Simulation summary

tetragonal SnAg3Pt4 [I4/mmm, no. 139], -1.2% biaxial strain in the (110) plane | r2SCAN meta-GGA | R(589 nm): 57.93 % | 589 nm refractive index: 2.500 | 589 nm extinction coefficient: 3.394 | 193 nm refractive index: 1.521 | 193 nm extinction coefficient: 1.661
TiSn3SSe7 [Pm], -2.4% biaxial strain in the (001) plane | DFT-LDA | R(589 nm): 33.95 % | 589 nm refractive index: 3.421 | 589 nm extinction coefficient: 1.083 | 193 nm refractive index: 1.317 | 193 nm extinction coefficient: 2.505
monoclinic SbTeSe3 [P21/m, no. 11], at 1.5 GPa | DFT (PBEsol) (remark: doubtful: the cell's symmetry or starting geometry may have kept it from a lower structure) | R(589 nm): 52.15 % | 589 nm refractive index: 3.589 | 589 nm extinction coefficient: 2.990 | 193 nm refractive index: 1.062 | 193 nm extinction coefficient: 1.709
tetragonal Ga2InZn3Pt8Ti2 [I4/mmm, no. 139] | r2SCAN meta-GGA | R(589 nm): 54.05 % | 589 nm extinction coefficient: 3.078 | 193 nm extinction coefficient: 2.071
rhombohedral ZrHf2N2 [R3m, no. 160], at 5 GPa | r2SCAN-L | R(589 nm): 50.61 % | 589 nm refractive index: 2.794 | 589 nm extinction coefficient: 2.869 | 193 nm refractive index: 2.331 | 193 nm extinction coefficient: 1.922
tetragonal PtBaK2O4 [I-4m2, no. 119], -2% biaxial strain in the (001) plane | r2SCAN meta-GGA | R(589 nm): 24.12 % | 589 nm refractive index: 1.376 | 589 nm extinction coefficient: 1.268 | 193 nm refractive index: 2.308 | 193 nm extinction coefficient: 1.048
monoclinic SnSi6C3Ge4 [Cm, no. 8], -0.75% uniaxial strain along [100] | DFT (PBEsol) | R(589 nm): 52.01 % | 589 nm refractive index: 4.304 | 589 nm extinction coefficient: 2.782 | 193 nm refractive index: 1.369 | 193 nm extinction coefficient: 2.456
AuF3 [C2/m], on the lattice of CuF3 | r2SCAN+D3(BJ) (remark: doubtful: the result may have an error that comes from the set-up or the analysis) | R(589 nm): 5.451 % | 589 nm refractive index: 1.447 | 589 nm extinction coefficient: 0.366
orthorhombic Mg2AsN3 [Cmc21, no. 36], +1.12% shear strain between [100] and [001] | HSE06+BSE | R(589 nm): 15.08 % | 589 nm refractive index: 2.270
AlTi2C [Cmmm] | r2SCAN meta-GGA | R(589 nm): 53.48 % | 589 nm refractive index: 2.985 | 589 nm extinction coefficient: 3.128 | 193 nm refractive index: 1.799 | 193 nm extinction coefficient: 2.247
cubic Cr7Ge [Pm-3, no. 200] | r2SCAN meta-GGA | R(589 nm): 66.63 % | 589 nm refractive index: 4.244 | 193 nm refractive index: 1.202 | 193 nm extinction coefficient: 2.551
UNi4Zn [F-43m], +1.6% biaxial strain in the (001) plane | r2SCAN meta-GGA | R(589 nm): 60.56 % | 589 nm refractive index: 3.811 | 589 nm extinction coefficient: 3.938 | 193 nm refractive index: 1.345 | 193 nm extinction coefficient: 2.484
monoclinic In3GaAs3Bi [Cm, no. 8] | DFT (PBEsol) | R(589 nm): 39.49 % | 589 nm refractive index: 3.696 | 589 nm extinction coefficient: 1.544 | 193 nm refractive index: 0.896 | 193 nm extinction coefficient: 2.168
trigonal W2Si [P-31m, no. 162] | DFT (PBEsol) | R(589 nm): 51.40 % | 589 nm refractive index: 4.629 | 193 nm refractive index: 1.459 | 193 nm extinction coefficient: 2.467
orthorhombic Hg3MgSe2Te2 [Cmm2, no. 35], on the lattice of MgCd3Se2Te2 | DFT (PBEsol) | R(589 nm): 34.84 % | 589 nm refractive index: 3.296 | 193 nm refractive index: 1.682 | 193 nm extinction coefficient: 2.181
cubic Y4P3Bi [Pm-3m, no. 221], at 0.5 GPa | SOGGA | R(589 nm): 37.88 % | 589 nm refractive index: 3.092 | 589 nm extinction coefficient: 1.780 | 193 nm refractive index: 1.691 | 193 nm extinction coefficient: 2.133
cubic Pb2HfSrO6 [F-43m, no. 216] | HSE06+BSE | R(589 nm): 16.81 % | 589 nm refractive index: 2.389
orthorhombic PdCoAs [Pnma, no. 62] | DFT (PBEsol) | R(589 nm): 52.37 % | 589 nm refractive index: 3.416 | 589 nm extinction coefficient: 3.031 | 193 nm refractive index: 1.876 | 193 nm extinction coefficient: 2.121
orthorhombic Hf3GeO [Cmcm, no. 63], +1.2% uniaxial strain along [100] | DFT (PBEsol) | R(589 nm): 49.08 % | 589 nm refractive index: 3.115 | 589 nm extinction coefficient: 2.746 | 193 nm refractive index: 1.812 | 193 nm extinction coefficient: 1.910
tetragonal BiOBr [P4/nmm], -4.5% biaxial strain in the (001) plane, other dimensions held | G0W0+BSE | R(589 nm): 21.04 % | 589 nm refractive index: 2.695 [lab value: BiOBr (layered BiOBr, P4/nmm): refractive index 2.2 (nanostructure, at 1550 nm, in the basal plane, spectral ellipsometry)]
orthorhombic titanium(II) selenide (TiSe) [Pnma, no. 62], -3.6% biaxial strain in the (001) plane, other dimensions held | DFT (PBEsol) | R(589 nm): 47.90 % | 589 nm refractive index: 2.977 | 589 nm extinction coefficient: 2.653 | 193 nm refractive index: 2.178 | 193 nm extinction coefficient: 2.247
tetragonal GaIn2Te2S [P4mm, no. 99] | rev-vdW-DF2 | R(589 nm): 38.84 % | 589 nm refractive index: 3.367 | 589 nm extinction coefficient: 1.718 | 193 nm refractive index: 0.902 | 193 nm extinction coefficient: 1.948
rhombohedral Al4CuCo2Ru [R-3m, no. 166] | r2SCAN-L | R(589 nm): 48.68 % | 589 nm refractive index: 2.161 | 589 nm extinction coefficient: 2.618 | 193 nm refractive index: 1.901 | 193 nm extinction coefficient: 2.309
trigonal InAl7As8 [P-3m1, no. 164] | r2SCAN+D3(BJ) | R(589 nm): 55.19 % | 589 nm refractive index: 5.076 | 589 nm extinction coefficient: 2.898 | 193 nm refractive index: 1.115 | 193 nm extinction coefficient: 2.970
orthorhombic Cu2AgO4 [Imma, no. 74] | DFT (PBEsol) | R(589 nm): 39.83 % | 589 nm refractive index: 2.588 | 589 nm extinction coefficient: 2.081 | 193 nm refractive index: 1.512 | 193 nm extinction coefficient: 1.314
monoclinic ZrHfS6 [Pm, no. 6] | rev-vdW-DF2 | R(589 nm): 27.60 % | 589 nm refractive index: 3.168 | 589 nm extinction coefficient: 0.361 | 193 nm refractive index: 2.138 | 193 nm extinction coefficient: 2.099
hexagonal SnCu3 [P63/mmc, no. 194], +1.2% biaxial strain in the (11-20) plane | r2SCAN meta-GGA | R(589 nm): 60.82 % | 589 nm refractive index: 3.047 | 589 nm extinction coefficient: 3.838 | 193 nm refractive index: 1.252 | 193 nm extinction coefficient: 2.087
WMn2Ge [P4/mmm], +0.75% biaxial strain in the (001) plane | WC | R(589 nm): 62.22 % | 589 nm refractive index: 3.813 | 589 nm extinction coefficient: 4.148 | 193 nm refractive index: 1.543 | 193 nm extinction coefficient: 2.822
cubic MgBa2SeO6 [Fm-3m, no. 225], +1.2% biaxial strain in the (001) plane | HSE06 hybrid DFT | R(589 nm): 11.20 % | 589 nm refractive index: 2.006 | 589 nm extinction coefficient: 0.000 | 193 nm refractive index: 2.045 | 193 nm extinction coefficient: 0.042
tetragonal Pb2ZnBeAs4 [I-42m, no. 121], on the lattice of BeZnSn2As4 | r2SCAN meta-GGA | R(589 nm): 42.08 % | 589 nm refractive index: 3.683 | 589 nm extinction coefficient: 1.872 | 193 nm refractive index: 1.189 | 193 nm extinction coefficient: 2.445
monoclinic VTiZrHfS8 [P2/m, no. 10] | rev-vdW-DF2 | R(589 nm): 44.88 % | 589 nm refractive index: 2.689 | 589 nm extinction coefficient: 2.430 | 193 nm refractive index: 1.830 | 193 nm extinction coefficient: 1.711
tetragonal Al5W2Ti [P4/mmm, no. 123] | TASK | R(589 nm): 50.76 % | 589 nm refractive index: 4.121 | 589 nm extinction coefficient: 2.693 | 193 nm refractive index: 1.910 | 193 nm extinction coefficient: 2.050